r²SCAN gives Y$_3$GaO (#221) a bulk modulus of 91 GPa.
r²SCAN predicts that neptunium sesquicarbide (#220) has a bulk modulus of 115 GPa.
r²SCAN gives Ti4Ru5Ge (P4/mmm) a bulk modulus of 234 GPa.
r²SCAN predicts that CuIrF$_6$ (#15) has a bulk modulus of 48 GPa.
r2SCAN+U predicts that Mn$_3$Cr$_2$Nb(PO$_4$)$_6$ (#1) has a bulk modulus of 121 GPa.
r2SCAN+rVV10 predicts that C$_{26}$H$_{32}$Cd$_2$N$_6$O$_{12}$ (#2) has a bulk modulus of 18 GPa.
r²SCAN predicts that Ti3Fe8Pt (P3m1) has a bulk modulus of 154 GPa.
r2SCAN+rVV10 gives Ca(OH)2 (P-3m1) a bulk modulus of 43 GPa. As measured, it has a bulk modulus of 32.4 GPa (trigonal portlandite (brucite group), single crystal, Brillouin spectroscopy).
r²SCAN gives BaY$_2$ZnO$_5$ (#62) a bulk modulus of 138 GPa.
r2SCAN+rVV10 gives PbS$_2$O$_3$ (#61) a bulk modulus of 43 GPa.
r²SCAN predicts that β-mercuric chromate has a bulk modulus of 49 GPa.
r²SCAN gives CaLa$_4$Zn (#123) a bulk modulus of 26 GPa.
r²SCAN gives Sc2Pt4AlGe (Amm2) a bulk modulus of 167 GPa.
r²SCAN predicts that CrRh4AuGa2 (P4/mmm) has a bulk modulus of 207 GPa.
r²SCAN predicts that Ti3NbC (C2/m) has a bulk modulus of 153 GPa.
r²SCAN predicts that CuAu$_8$ (#139) has a bulk modulus of 155 GPa.